DFT results

optB88-vdW run on beta-gallium mononitride finished: V/N = 12 Å³ per atom [experimental value: GaN (P63mc): volume = 11.52 Å³/atom (diffraction)]
PET-OMat-S (machine-learned potential) run on Ni2CuIn3 [Cmmm] finished: V/N = 18 Å³ per atom